Ni5GaSe8 [I-4m2], neutral Ni vacancy (6-fold site), 28-atom cell, from the pure elements by MACE-MPA-0 (machine-learned potential) -> defect formation energy 1.32 eV
LaNi2In [Pmma] by r2SCAN+rVV10 -> near-Fermi-level density of states (DOS, window half-width ≈ 0.4 eV) 0.636 states/eV per atom
Au5In [P2/m] by SevenNet-0 (machine-learned potential) -> enthalpy of formation -0.09 eV per atom
Ti3O4 [Fmmm] by r2SCAN -> a 5.831 Å, unit-cell edge length b 5.858 Å, unit-cell parameter c 8.175 Å, crystallographic density D_x 4.939 g/cc, average nearest-neighbor distance 2.054 Å, mean interatomic distance between titanium and its 6 nearest neighbouring atoms 2.064 Å
RuRhCo [I4mm] by HSE06 -> near-Fermi-level density of states (DOS, window half-width ≈ 0.2 eV) 0.623 states/eV per atom, spin polarization P close to the Fermi level 26.83 %, maximum local spin moment 2.242 μ_B
ScInSe2(11-20) surface [R3m], 7.6 Å thick by HSE06 -> surface energy γ 0.44 J m-2
CsRbHCl(11-20) surface [R3m], 9.1 Å thick by HSE12s -> calculated direct band gap 3.496 eV
Ti2TaMoSi4 [Pmm2], V_Mo^{×} defect, periodic cell with 32 atoms by r2SCAN -> near-Fermi-level density of states (DOS, window half-width ≈ 0.4 eV) 0.524 states/eV per atom
MgHfZrPd(110) surface [P4mm], 9.2 Å thick by PBEsol -> near-Fermi-level density of states (DOS, window half-width ≈ 0.2 eV) 0.812 states/eV per atom
Hf5TiPdSb [Pmm2] by PET-OMat-S (machine-learned potential) -> enthalpy of formation -0.28 eV per atom
NbRbOBr4 [C2], substitutional K impurity at the Rb site, 1/4 substitution by HSE06+D3(BJ) -> ΔE_sub 0.08 eV
Sc2HfPd3Ge3 [Amm2], Sc_Pd^{×} defect (4-fold site), periodic cell with 36 atoms by HISS -> near-Fermi-level density of states (DOS, window half-width ≈ 0.4 eV) 0.332 states/eV per atom
Gd2CoAl4Ge2(001) surface [I4/mmm], 9.7 Å thick by vdW-DF2 -> electron work function 2.99 eV
Nb4MoS10 [R3m], neutral Nb vacancy (site 3 of 4), 45-atom cell, from the pure elements by PET-OMAD-S (machine-learned potential) (remark: doubtful: it includes the strain energy of another functional's geometry) -> defect formation energy 5.43 eV
TaNbW4(11-20) surface [P-3m1], 9.0 Å thick by PET-MAD-S 1.6 (machine-learned potential) -> surface energy γ 3.14 J m-2
NaHF2 (sodium acid fluoride) [Pnnm] by r2SCAN -> atomic volume 10.7 A^3/atom [lab value: NaHF2 (R-3m): volume = 11.98 Å³/atom (diffraction)]
Mg2Si [Pnma], (010) surface, 10.4 Å film by r2SCAN -> average nearest-neighbor distance 2.654 Å, film thickness (nucleus to nucleus) 8.650 Å, shortest nearest-neighbor distance 2.596 Å
cubic trivanadium silicide by r2SCAN (remark: doubtful: the cell is unstable against strain in DFT) -> C11 193.6 GPa, C12 211.2 GPa, C44 50.75 GPa [lab value: C11 = 233.6 GPa (single crystal, 77 K, ultrasonic), C12 = 151 GPa (A15, single crystal, 77 K), C44 = 81 GPa (A15)]
Ni3Al2 [Fdd2] by HSE06 -> near-Fermi-level density of states (DOS, window half-width ≈ 0.2 eV) 0.347 states/eV per atom
hexagonal GeSb4Te7 [P-3m1], Ni substituting for Ge, 1 in 4 by HSE06 (remark: doubtful: it includes the strain energy of another functional's geometry) -> ΔE_sub -0.45 eV
InAl5As2Sb4 [P3m1], Sn substituting for Sb (site 3 of 4), 1 in 12 by HSE06 (remark: doubtful: it includes the strain energy of another functional's geometry) -> ΔE_sub 1.48 eV
SrNiGe3 [I4mm], Fe_Ni defect, 1 out of 5 by PBEsol -> ΔE_sub 0.73 eV
Ca4GaSb [P4/mmm], V_Sb^{×} defect, periodic cell with 24 atoms by SG4 -> near-Fermi-level density of states (DOS, window half-width ≈ 0.4 eV) 0.504 states/eV per atom
Mn4GaAl5 [C2/m] by TASK -> near-Fermi-level density of states (DOS, window half-width ≈ 0.2 eV) 0.382 states/eV per atom, spin polarization P close to the Fermi level -25.10 %, maximum local spin moment 3.434 μ_B
Ba2Ca2As2O [I4/mmm] by r2SCAN -> a 4.711 Å, unit-cell parameter c 17.00 Å
CoP2O7 [C2], S substituting for O (site 1 of 4), 1 in 21 by PBEsol (remark: doubtful: the moment doesn't fit the electron count, so bands are partly filled on this k-mesh) -> near-Fermi-level density of states (DOS, window half-width ≈ 0.4 eV) 0.444 states/eV per atom, spin polarization P close to the Fermi level -42.72 %, net spin magnetic moment per cell 6.876 μ_B, maximum local spin moment 2.969 μ_B
CsRbH2 [Cmmm], V_Rb^{×} defect, biaxially strained by +1.2% in the (110) plane, supercell of 32 atoms, pure-element chemical potentials by LDA -> defect formation energy 2.52 eV
IrBiS [P2_13] by MS2 (remark: doubtful: it includes the strain energy of another functional's geometry) -> enthalpy of formation -0.22 eV per atom
Fe6CoPd3Ni2 [P4mm] by LDA -> near-Fermi-level density of states (DOS, window half-width ≈ 0.4 eV) 1.010 states/eV per atom, spin polarization P close to the Fermi level -58.62 %, maximum local spin moment 2.835 μ_B
Sc3P2 [Pnma], (010) surface, 7.5 Å film by MS-B86bl -> electron work function 3.27 eV
Ti4C2AsP(11-20) surface [P-6m2], 7.8 Å thick by PBEsol -> near-Fermi-level density of states (DOS, window half-width ≈ 0.2 eV) 0.406 states/eV per atom
CaPd3Ge2 [P6_3/mmc] by r2SCAN -> near-Fermi-level density of states (DOS, window half-width ≈ 0.4 eV) 0.432 states/eV per atom